DFT-r2SCAN gives LaRuIrB2 (space group No. 119) a density of states within about 0.4 eV of the Fermi energy of 0.328 states/eV per atom.
rVV10 predicts that Hf_{Pt}^0 in HfPtNiZn (space group No. 119) (32-atom cell, from the pure elements) (remark: doubtful: it includes the strain energy of another functional's geometry) has a formation energy E_f of 3.13 eV.
DFT-PBEsol predicts that InAl2 (space group No. 164) has a ΔE_f of 0.13 eV atom⁻¹.
DFT-PBEsol predicts that VMo (space group No. 129) has an elastic Debye temperature θ_D of 441.3 K.
PBEsol+SOC predicts that the (001) surface of UGeO4 (space group I41/a) (5.5 Å film) has a surface energy σ of 0.97 J/m^2.
DFT-r2SCAN predicts that Ge_{In}^0 (5-fold site) in In3GeO6 (space group No. 36) (40-atom cell, from the pure elements) has a formation energy E_f of 0.82 eV.
DFT-r2SCAN gives CuCd2GaTe2S2 (space group No. 5) a ΔE_f of -0.56 eV atom⁻¹.
r2SCAN+rVV10 gives a (010) slab of TiCoP (space group No. 62) (5.3 Å film) a WF of 4.42 eV.
r2SCAN+rVV10 gives Se_{Si} in chalcopyrite ZnSiP2 (1 in 8) an energy of substitution of 3.19 eV.
mTASK gives a (10-10) slab of Mg5Y (space group No. 155) (4.8 Å film) a density of states within about 0.2 eV of the Fermi energy of 0.623 states/eV per atom.
DFT-HSE06 predicts that a two-dimensional crystal of Sn2Te3 (space group No. 166) (1 layer) (remark: doubtful: it includes the strain energy of another functional's geometry) has a ΔE_f of -0.19 eV atom⁻¹.
SCAN+rVV10 predicts that a (100) slab of SrSnS2 (space group No. 11) (12.6 Å film) has an ionization energy of 4.79 eV.
DFT (LDA) gives a (10-11) slab of BaBi2O6 (space group No. 162) (7.4 Å film) a computed minimum direct band gap of 0.957 eV. In experiments on bulk BaBi2O6 (P-31m), the optical gap is 1.93 eV (diffuse reflectance).
DFT-r2SCAN gives a neutral Rh interstitial in YRhPtSi2 (space group I-4m2) (25-atom cell) a max. displacement of host atoms of 0.413 Å.
DFT-PBEsol gives S_{O} in Ra2ScPtO6 (space group No. 225) (1 in 24) a density of states within about 0.4 eV of the Fermi energy of 0.537 states/eV per atom.
DFT-r2SCAN gives RhZn (space group No. 221) a cell parameter a of 2.985 Å, a mass per unit volume of 10.51 g/cm3, a nearest-neighbor distance averaged over all atoms of 2.585 Å and a shortest interatomic distance of 2.585 Å. When it is measured, a = 3.009 Å (X-ray diffraction).
GW (G0W0 from r2SCAN) predicts that a (110) slab of SrCaSi (space group No. 216) (7.8 Å film) has a computed bandgap of 0.79 eV.
DFT-r2SCAN gives Ni_{Pd} (next to 1 Te) in Pd13Te3 (space group No. 227) (1 in 26) a density of states within about 0.4 eV of the Fermi energy of 0.601 states/eV per atom.
PET-OMat-S (machine-learned potential) predicts that Ni_{Si} in Fe2Al3Si (space group No. 227) (1 in 4) has an energy of substitution of 0.82 eV.
DFT (LDA) predicts that a (0001) slab of hcp Hf (7.5 Å film) has a WF of 4.59 eV. Measurements on Hf (P63/mmc) find a work function of 3.9 eV (commercially pure, 0.2-3% Zr).
DFT (LDA) predicts that AlInSe2 (space group No. 8) has an average volume per atom of 26.3 Å³ per atom.
DFT-HSE06 predicts that a (010) slab of PbSnSSe (space group No. 8) (18.8 Å film) has a surface energy σ of 0.20 J/m^2.
DFT-r2SCAN predicts that Ru substituting for V in paramontroseite VO2 (space group Pnma) (12.5% Ru) (remark: doubtful) has a density of states within about 0.4 eV of the Fermi energy of 0.382 states/eV per atom, an electron spin polarization in an energy window around E_F of 96.94 %, a cell spin magnetic moment of 5 Bohr magnetons and a maximum site-projected spin moment of 0.998 Bohr magnetons.
DFT-HSE06 predicts that Lu8O8H5F3 (space group No. 160) has an orientationally averaged effective hole mass (harmonic average) of 2.018 m_e and a ΔE_mix vs. R-3m LuOF and R-3m LuOH of 11.13 meV atom⁻¹.